First-principles data

Formula  Space group  System  expt.  Functional  Remark  Result
Ta<sub>2</sub>W<sub>3</sub>Ge<sub>5</sub>Si<sub>5</sub>  #8  under uniaxial strain of -1.2% in the [010] direction  -  DFT (r2SCAN)  -  electronic DOS in a window of about ±0.4 eV centered on the Fermi energy 0.229 states/eV per atom
MgLiSn  #216  -  -  PET-OMat-S (machine-learned potential)  without LO-TO splitting  top zone-centre optical mode 374 1/cm
Cs<sub>2</sub>FeGaS<sub>4</sub>  #5  -  -  DFT (LDA)  -  volume 27 A^3/atom
Al<sub>3</sub>Te<sub>4</sub>  #227  -  -  r²SCAN+D4  doubtful: it includes the strain energy of another functional's geometry  enthalpy of formation -0.4 eV per atom
tungstenite (tungsten disulfide)  #194  -  highest zone-centre phonon = 438.3 cm⁻¹ (powder, 300 K, infrared reflectance)  rev-vdW-DF2  without LO-TO splitting  top zone-centre optical mode 430 1/cm
alpha-quartz SiO2  P3121  +2.4% biaxial strain in the (0001) plane  SiO2 (amorphous): electron mass = 0.5 m_e (film, tunnelling effective mass, thermally grown thin oxide, Fowler-Nordheim tunnelling)  PW91  -  electron effective mass m* 0.73 m_e
silver antimony sulfide (AgSbS<sub>2</sub>)  #160  -  -  DFT (PBEsol)  -  single-crystal elastic constant C13 57.14 GPa; single-crystal elastic constant C33 148.7 GPa; single-crystal elastic constant C44 8.60 GPa; Poisson's ratio (Hill) 0.390; speed of sound (longitudinal, polycrystalline) 4.014 km s⁻¹; polycrystalline transverse sound velocity 1.703 km s⁻¹
La<sub>2</sub>ScGaO<sub>6</sub>  #187  -  -  SevenNet-0 (machine-learned potential)  -  G<sub>Hill</sub> 46.91 GPa; isotropic Young's modulus in the Voigt–Reuss–Hill (VRH) scheme 126.7 GPa; single-crystal elastic constant C11 183.9 GPa; single-crystal elastic constant C12 120.5 GPa; single-crystal elastic constant C13 116.3 GPa; single-crystal elastic constant C33 197.8 GPa